DFT results

ordered Sr₀.₅Ca₀.₅AgNiSi₂ [C222]
functional: MACE-MPA-0 (machine-learned potential)
bulk modulus B: 85 GPa

Hf8Ir2AgAu [I4/mmm]
functional: DFT (PBEsol)
bulk modulus B: 152 GPa

LaIrGaN [P4/nmm]
functional: HSE06 hybrid DFT
bulk modulus B: 140 GPa

HfPt2S5Se [P3m1]
functional: rVV10
bulk modulus B: 46 GPa

CsLaSe₂ [P3̄m1]
functional: DFT (PBEsol)
bulk modulus B: 33 GPa

ordered InP₀.₅Sb₀.₅ [R3m]
functional: HSE06 hybrid DFT
bulk modulus B: 53 GPa

VMoP2 [P-3m1]
functional: HSE06 hybrid DFT
bulk modulus B: 224 GPa

LaScTe [P4/nmm]
functional: DFT (PBEsol)
bulk modulus B: 69 GPa

ScRhPtPd [Pmmm]
functional: HSE06 hybrid DFT
bulk modulus B: 192 GPa

body-centered cubic V, initial space group R3̄m
functional: DFT-LDA
bulk modulus B: 209 GPa
experiment: bulk modulus = 158 GPa

CaRu₂Sb₂ [I4/mmm]
functional: DFT (PBEsol)
bulk modulus B: 103 GPa

NaAlS2 [R3m]
functional: PET-OMat-S (machine-learned potential)
bulk modulus B: 57 GPa

WC-type VN [P-6m2]
functional: DFT (PBEsol)
bulk modulus B: 363 GPa
experiment: VN (Fm-3m): bulk modulus = 268 GPa (single crystal, film, Voigt-Reuss-Hill average of measured single-crystal elastic constants)

VZr3Ti2N6 [P-3m1]
functional: DFT (PBEsol)
bulk modulus B: 280 GPa

WMo₂S₅Te [P3m1]
functional: GFN1-xTB (tight binding)
remark: doubtful: it relaxed to a cell whose proportions differ from the given one's by over 8%
bulk modulus B: 68 GPa

CaCu₂ [Imma]
functional: r2SCAN meta-GGA
bulk modulus B: 65 GPa

Ba₃HfTi₂P₆ [C2/m]
functional: DFT (PBEsol)
bulk modulus B: 76 GPa

Hg₂GeTe₄ [I4̄2m]
functional: MACE-MPA-0 (machine-learned potential)
bulk modulus B: 16 GPa

Fr₂Cu₂TiTe₄ [C222]
functional: DFT (PBEsol)
bulk modulus B: 27 GPa

Au2Pd3In [P-6m2]
functional: DFT (PBEsol)
bulk modulus B: 146 GPa

Ca2PdH4 [I4/mmm]
functional: DFT (PBEsol)
bulk modulus B: 52 GPa

ordered LiMg₀.₅Hg₀.₅Bi [P4̄m2]
functional: PET-OMAD-S (machine-learned potential)
bulk modulus B: 35 GPa

CuAu₂Zn [P4/mmm]
functional: HSE06 hybrid DFT
bulk modulus B: 131 GPa

Sn₃NO₄F₃ [R3]
functional: SevenNet-l3i5 (machine-learned potential)
bulk modulus B: 10 GPa

CoAuIn₄ [P4/mmm]
functional: HSE06 hybrid DFT
bulk modulus B: 85 GPa

CsTaTeO₆ [P312]
functional: MACE-MPA-0 (machine-learned potential)
bulk modulus B: 42 GPa

ScIn2AlN4 [R-3m]
functional: DFT (PBEsol)
bulk modulus B: 204 GPa

BaAl2C2 [P-3m1]
functional: PET-MAD-S 1.6 (machine-learned potential)
bulk modulus B: 106 GPa

K₃AgCl₄ [Cmmm]
functional: DFT (PBEsol)
bulk modulus B: 17 GPa

Ra₄SrO₅ [I4/m]
functional: DFT (PBEsol)
bulk modulus B: 70 GPa

LiIn₃Sb₂Te₂ [P4̄m2]
functional: DFT (PBEsol)
bulk modulus B: 33 GPa

Sn₃Sb₂Se₆ [P3̄1m]
functional: PET-OMAD-S (machine-learned potential)
bulk modulus B: 42 GPa